First-principles data

Mn2Rh2Co2AlGa in P-4m2, 2 + 2 superlattice
functional: GGA-PBEsol
formation energy: -0.40 eV/atom

2H-GaP
functional: HSE
computed band gap: 2.26 eV
experimental value: GaP (wurtzite, P63mc): band gap 2.13 eV (nanostructure, 4 K)